Simulation summary

Experimentally, EuSi6 (Cmcm) has a = 4.449, b = 10.223, c = 11.616 Å (single-crystal and powder diffraction, on the paper's own axes). With DFT (LDA), we obtain for EuSi6 (Cmcm) a ρ_calc of 4.256 g/cm³, a mean nearest-neighbour (NN) spacing of 2.452 Å, an a of 4.456 Å, a lattice parameter b of 10.02 Å, a lattice constant c of 11.20 Å and a ⟨d_NN⟩ (Eu site, 18-fold coordination) of 3.301 Å. Calculations on Hf3SnO8 (Fmm2) with DFT-PBEsol yield a ρ_calc of 9.838 g/cm³, a mean nearest-neighbour (NN) spacing of 2.030 Å, an a of 7.123 Å, a lattice parameter b of 7.138 Å, a lattice constant c of 10.39 Å and a ⟨d_NN⟩ (Sn site, 4-fold coordination) of 1.986 Å.